DFT results

NbSi₂ (Cmcm), +2.4% biaxial strain parallel to (001)
functional: rVV10
calculated energy band gap: 0.00 eV
experimental value: unstrained NbSi2 (P6222): band gap = 0 eV (a metal, no gap)

CsLaO₂ (R-3m)
functional: GGA-PBEsol
average electron effective mass: 0.52 mₑ

tetragonal Ge₂Mo, shear strain of +4.5% between the [001] and [100] directions
functional: r²SCAN
frequency of the lowest Γ-point optical mode (negative values denote imaginary frequencies): 174.6 cm^-1

Sc2S2Te (Immm), +3% biaxial strain in the (100) plane
functional: r²SCAN
unit-cell edge length a: 3.855 Å
unit-cell parameter b: 5.245 Å
c-axis lattice parameter: 13.01 Å
theoretical density: 3.555 g/cm³
mean nearest-neighbour distance: 2.637 Å
shortest S–neighbor distance in the first coordination shell: 2.562 Å

LaCuO2 (P63/mmc), +0.5% biaxial strain in the (0001) plane
functional: r²SCAN
volume: 18.2 Å³/atom
experimental value: unstrained LaCuO2 (R-3m): volume = 18.10 Å³/atom (diffraction)

Al₃GaP₃Sb (Pmm2)
functional: DD-r2SCANH
calculated energy band gap: 1.56 eV

Ge₃O₈Si (P-4), -2.4% biaxial strain parallel to (001)
functional: MACE-MPA-0 (machine-learned potential)
remark: without LO-TO splitting
ω_max(Γ): 989 cm^-1

L12 Pd₃V, +2.25% uniaxial deformation along [111], cell otherwise fixed
functional: HSE
remark: not the ground state; doubtful
strain energy: 6.175 meV/atom
σ (uniaxial, tension positive): 5.522 GPa